HfVW₂ (F4̄3m, #216) was studied in SOGGA, where its DOS near EF (about ±0.2 eV) equals 1.183 states/eV per atom, its Fermi-surface average of vF equals 4.890 10⁵ m/s, its Drude ħω_p (rms average over x, y and z) equals 7.479 eV and its ρ0λ averaged over transport directions equals 5.046 10⁻¹⁶ Ω m².

Within HSE06 hybrid DFT, AgCuFr₂O₄ (Amm2, #38) (uniaxial [100] strain of +3%) is found to have a calculated bandgap of 2.7 eV.

Within vdW-DF2, In₃N₇Sc₄ (R3̄m, #166) is found to have a calculated bandgap of 0.6 eV.

AgHfZr₂ (Cmmm, #65) was studied in r2SCAN meta-GGA, where its DOS near EF (about ±0.4 eV) equals 0.821 states/eV per atom.

Within r2SCAN meta-GGA, Bi₂CeLi₃ (P3̄m1, #164) (remark: without LO-TO splitting) is found to have a highest optical phonon frequency at Γ of 352 cm-1.

BaScPdCd (R3m) was studied in HSE06 hybrid DFT, where its heat of formation equals -0.4 eV per atom.

Within rMS-RPBEl, Cu₄MgTi (Cmmm, #65) (lattice fixed to that of MgTiAu₄) is found to have a DOS near EF (about ±0.2 eV) of 0.536 states/eV per atom.

Within r2SCAN meta-GGA, Nb₇Ta₂ (C2/m, #12) ((100) in-plane biaxial strain of +1%) is found to have a volume per atom of 18 Å3/atom.

B₂MoW₂ (P4/mbm, #127) was studied in SevenNet-0 (machine-learned potential), where its K0 equals 298 GPa.

NbRuZn₂ (P4/mmm, #123) was studied in DFT (PBEsol), where its single-crystal elastic constant C44 equals 76.63 GPa, its Drude ħω_p (rms average over x, y and z) equals 6.546 eV, its in-plane Drude plasma frequency equals 7.288 eV, its Drude ħω_p (c-axis component) equals 4.726 eV, its ρ0λ averaged over transport directions equals 7.288 10⁻¹⁶ Ω m² and its resistivity–mean free path product in the basal plane equals 6.089 10⁻¹⁶ Ω m².

N₄NbTi₃ (I4/mmm, #139) was studied in r²SCAN+SOC, where its heat of formation equals -1.7 eV per atom.

Within DFT (PBEsol), CdNa₂SSnTe₃ (Cm, #8) is found to have a lowest optical phonon frequency at Γ (imaginary shown as negative) of 43.50 cm-1.

Ca₂CuPt₃ (R3̄m, #166) was studied in WC, where its DOS near EF (about ±0.2 eV) equals 0.571 states/eV per atom.

Within DFT (PBEsol), HLaS₂ (P2₁/m, #11) (remark: doubtful) is found to have a hole effective mass (harmonic mean over directions) of 0.714 m₀.

Within rVV10, BiSeBr (bismuth selenobromide) (P6₃mc, #186) ((0001) plane strained biaxially by +2.25%, remaining dimensions unchanged) (remark: without LO-TO splitting) is found to have a highest optical phonon frequency at Γ of 169 cm-1. Experimentally, BiSeBr (Pnma) has a highest zone-centre phonon of 180 cm⁻¹ (film, Raman).

Within PET-OMat-S (machine-learned potential), RbMgAsBr5Cl (P1) is found to have a volume per atom of 36 Å3/atom.

Al₂InN₄Sc (R3̄m, #166) (at 2.5 GPa) was studied in PET-OMat-S+D3(BJ) (machine-learned potential), where its Tr(κL)/3 at room temperature equals 13.30 W m-1 K-1, its κL (⊥ c, 300 K) equals 14.97 W m-1 K-1, its c-axis component of the lattice thermal conductivity tensor at room temperature equals 9.964 W m-1 K-1 and its average lattice thermal conductivity of the isotopically pure crystal at room temperature equals 13.31 W m-1 K-1.

Within r2SCAN meta-GGA, Al₃Hf₂W (R3̄m, #166) (uniaxial [0001] strain of +1.5%) is found to have a unit-cell edge length a of 5.238 angstrom, a c-axis lattice parameter of 13.30 angstrom, a density of 9.803 g/cm3, a mean nearest-neighbour distance of 2.778 angstrom, a shortest W nearest-neighbour distance of 2.683 angstrom and a longest center-to-vertex distance in the W coordination polyhedron of 2.683 angstrom.

NaPbH (P21/m) was studied in AM05 (remark: without LO-TO splitting), where its highest optical phonon frequency at Γ equals 1156 cm-1.

NZr₂ (R3̄m, #166) was studied in r2SCAN meta-GGA, where its heat of formation equals -1.3 eV per atom.

Y3PtZn2 (P-3m1) was studied in PET-OMat-S (machine-learned potential), where its arithmetic mean of the Voigt and Reuss shear moduli equals 29.24 GPa, its E_VRH equals 77.62 GPa, its single-crystal elastic constant C11 equals 119.0 GPa, its single-crystal elastic constant C12 equals 61.08 GPa, its single-crystal elastic constant C13 equals 47.18 GPa and its single-crystal elastic constant C33 equals 125.1 GPa.

Within DFT-LDA, Ag₂Al₃Cu (P3m1, #156) is found to have a DOS near EF (about ±0.2 eV) of 0.284 states/eV per atom.

Within PET-OMAD-S (machine-learned potential), B₂LaRu₂ (I4/mmm, #139) is found to have a heat of formation of -0.4 eV per atom.

ZrTi5C6 (P4/mmm) was studied in r2SCAN meta-GGA, where its ρ(300 K) equals 19 micro-ohm cm.

GeS₂Sc₄Si (I4̄m2, #119) (lattice fixed to that of Y₄SiGeS₂) was studied in r²SCAN+SOC, where its DOS near EF (about ±0.2 eV) equals 0.122 states/eV per atom.

Within DFT (PBEsol), Ta4Nb2C3 (P3m1) is found to have a K0 of 260 GPa.

GaAlN2 (Pmmn) (-2% biaxial strain in the (100) plane) was studied in PBEsol on HSE06 bands+SOC, where its orientation-averaged electron mobility at room temperature equals 575.9 cm² V⁻¹ s⁻¹, its average electron mobility in the strained plane at room temperature equals 554.6 cm² V⁻¹ s⁻¹, its electron mobility perpendicular to the strained plane at room temperature equals 618.7 cm² V⁻¹ s⁻¹, its 300 K hole mobility μp, avg. over crystal directions equals 76.67 cm² V⁻¹ s⁻¹, its μp (∥ strained plane, avg., 300 K) equals 105.5 cm² V⁻¹ s⁻¹ and its hole drift mobility perpendicular to the plane of strain (T = 300 K) equals 18.91 cm² V⁻¹ s⁻¹. Measurements on Al0.5Ga0.5N (alloy, P63mc) find an electron mobility of 74 cm²/(V s) (film, 4.4e+18 carriers per cm³, n-type, Si-In co-doped). Measurements on Al0.5Ga0.5N (alloy, wurtzite, P63mc) find a hole mobility of 2.7 cm²/(V s) (film, 2.2e+17 carriers per cm³, p-type, Mg-doped, on AlN/sapphire template).

Within MACE-MPA-0 (machine-learned potential), Al₆HfTi (P4/mmm, #123) is found to have an arithmetic mean of the Voigt and Reuss shear moduli of 66.19 GPa, an E_VRH of 167.0 GPa, a single-crystal elastic constant C11 of 181.6 GPa, a single-crystal elastic constant C12 of 85.19 GPa, a single-crystal elastic constant C13 of 83.66 GPa and a single-crystal elastic constant C33 of 181.9 GPa.

Co₂NbSi₂ (I4/mmm, #139) ((100) in-plane biaxial strain of +0.8%) was studied in DFT (PBEsol), where its calculated bandgap equals 0.0 eV.

Within r2SCAN meta-GGA, GeVZr (P4/nmm, #129) is found to have a unit-cell edge length a of 3.714 angstrom, a c-axis lattice parameter of 7.328 angstrom, a density of 7.057 g/cm3, a mean nearest-neighbour distance of 2.646 angstrom and an average bond length from Zr to its 5 closest atoms of 2.781 angstrom.

Pt₂S₇Sn₂Te (Cm, #8) (strained +3.6% in shear between [001] and [010]) was studied in DFT (PBEsol), where its elastic strain energy equals 1.945 meV atom⁻¹ and its σ_shear equals 0.757 GPa.

Cd5HgSe3Te3 (P3m1) was studied in r²SCAN+D4, where its volume per atom equals 32 Å3/atom.